When SiO2 (amorphous) is measured, the ionisation energy is 9.4 eV. At the DFT-PBE level, silica(110) surface (space group I-4) (12.5 Å thin film) shows an ionization potential of 8.09 eV.
At the HSE06@PBE level, a neutral vacant Ge site (site 1 of 2) in ZrHfGe2O8 (space group I-4) (24 atoms per supercell) shows a calculated maximum bandgap in the neighbourhood of the Fermi energy of 3.336 eV, a calculated HOMO-LUMO energy gap ΔE_HL of 1.959 eV, a total magnetization of the cell of 4 Bohr magnetons and a max. atomic spin moment m_s of 0.428 Bohr magnetons.
Experiment gives TiO2 (rutile, P42/mnm) an electron affinity of 3.9 eV (approximate). At the DFT-PBE level, rutile titanium dioxide(100) surface (7.0 Å thin film) shows a conduction band minimum below the vacuum level of 5.72 eV.
At the DFT-r2SCAN level, a neutral vacant Hf site (site 1 of 2) in WMoHf2O10 (space group Cm) (28-atom simulation cell, with respect to the elemental phases) (remark: doubtful: it includes the strain energy of another functional's geometry) shows a defect formation energy of 14.76 eV.
At the DFT-PBE level, a (001) film of NiGe (about 9 Å thick, with Si for the outermost Ge) (remark: doubtful) shows a density of electronic states g(E) within roughly 0.2 eV on either side of the Fermi level of 0.507 states/eV per atom.
According to DFT-PBEsol, neutral antisite Ge on the Si sublattice (site 3 of 5) in Ge3Si5 (space group P3m1) (32 atoms per supercell) has a mean outward relaxation of the nearest neighbours around the defect of 0.034 Å and a largest displacement magnitude among host-lattice atoms of 0.042 Å.
At the DFT-PBEsol level, GaMnV2O6 (space group R3) shows an E_f of -2.07 eV atom⁻¹.
At the DFT-PBEsol level, SnSrP(100) surface (space group P4/nmm) (10.8 Å thin film) shows a WF of 3.55 eV.
According to MACE-MPA-0 (machine-learned potential), PtNiGeSi (space group Pmn21) (remark: without LO-TO splitting) has a highest optical phonon frequency at Γ of 403 cm^-1.
At the DFT-PBEsol level, ZrHf2CN (space group R3m) shows a lowest optical phonon frequency at Γ (imaginary shown as negative) of 66.27 cm^-1.
According to DFT-PBE, the (0001) surface of K3P (space group P63/mmc) (15.2 Å film) has a γ_surf of 0.21 J/m2.
At the DFT-r2SCAN level, NbTa2CN2(010) surface (space group Amm2) (18.5 Å thin film) shows a WF of 4.54 eV.
At the DFT (LDA) level, chalcopyrite magnesium germanium arsenide shows a volume of 24.4 Å^3/atom.
At the DFT-PBE level, ZrHfAl4C5 (space group R3m) shows an E_f of -0.44 eV atom⁻¹.
At the DFT-PBEsol level, P substituting for S (site 1 of 3) in a sheet of Ge2S3Se (5.56% P doping) shows a distance between the outermost atomic planes of 3.062 Å, a mean dopant-site bond length (CN = 3) of 2.397 Å and a relative change in area per atom of -0.736 %.
Experimentally, ScPO4 (I41/amd) has a volume of 10.43 Å³/atom (diffraction). According to MACE-MPA-0 (machine-learned potential), scandium phosphate (space group I-4) has a volume of 22.0 Å^3/atom.
At the DFT-PBEsol level, TiZrSi2(010) surface (space group Pmc21) (5.1 Å thin film) shows a density of electronic states g(E) within roughly 0.2 eV on either side of the Fermi level of 1.173 states/eV per atom.
At the MACE-MPA-0 (machine-learned potential) level, a neutral O self-interstitial in Sn3SiO8 (space group Cmmm) (24-atom simulation cell, with respect to the elemental phases) shows a defect formation energy of 2.24 eV.
As measured, GeS (Pnma) has a volume of 20.54 Å³/atom (diffraction). At the DFT (LDA) level, germanium monosulfide (space group R3m) shows a volume of 18.7 Å^3/atom.
According to DFT-PBEsol, C40 vanadium disilicide(0001) surface (space group P6222) (4.2 Å thin film) has a γ_surf of 2.34 J/m2.
At the RPBE level, Pd2GeSi(100) surface (space group P21) (14.8 Å thin film) (remark: doubtful: it includes the strain energy of another functional's geometry) shows a γ_surf of 0.37 J/m2.
According to DFT (LDA), wurtzite magnesium telluride(10-10) surface (space group P63mc) (7.9 Å thin film) has an ionization potential of 6.16 eV.
According to DFT-PBE, a (10-11) film of LaGa2 (about 9 Å thick, with Pd for the outermost Ga) has a density of electronic states g(E) within roughly 0.2 eV on either side of the Fermi level of 0.829 states/eV per atom.
According to HSE06@PBE, TeSe5 (space group P1) has a calculated maximum bandgap in the neighbourhood of the Fermi energy of 1.345 eV and a calculated HOMO-LUMO energy gap ΔE_HL of 1.345 eV.
According to rev-vdW-DF2, a sheet of GeC (space group Imm2) (1 layer) (remark: doubtful) has a density of electronic states g(E) within roughly 0.2 eV on either side of the Fermi level of 0.301 states/eV per atom.
At the WC level, a sheet of MnCdBrCl3 shows a max. atomic spin moment m_s of 4.373 Bohr magnetons.
At the DFT-r2SCAN level, a neutral vacant Ru site in NiRuBaAs2 (space group I-4m2) (25-atom simulation cell, with respect to the elemental phases) shows a defect formation energy of 0.59 eV.
According to PET-MAD-S 1.6 (machine-learned potential), Ga substituting for Sn in rock salt tin monoselenide (on 1 of 16 sublattice sites) has an energy of substitution of 0.22 eV.
In experiments on Cs2AgSbBr6 (Fm-3m), the band gap is 1.64 eV (double perovskite, indirect). At the DFT-r2SCAN level, Cs2AgSbBr6 double perovskite (space group Fm-3m) shows a calculated maximum bandgap in the neighbourhood of the Fermi energy of 1.101 eV and a calculated HOMO-LUMO energy gap ΔE_HL of 1.101 eV.
According to DFT-PBE, Sn substituting for Bi in a sheet of BiSbSeTe2 (on 1 of 4 sublattice sites) has a lattice parameter a of 4.278 Å, a length of lattice vector b of 7.416 Å, a distance between the outermost atomic planes of 7.202 Å, a mean dopant-site bond length (CN = 6) of 3.016 Å and a relative change in area per atom of -0.371 %.
At the DFT-PBE level, NiFe2O3(001) surface (space group I4/mmm) (19.5 Å thin film) (remark: doubtful) shows a γ_surf of -0.08 J/m2.
At the HSE06@PBE level, SnPbO2(11-20) surface (space group R3m) (3.8 Å thin film) shows an ionization potential of 5.22 eV.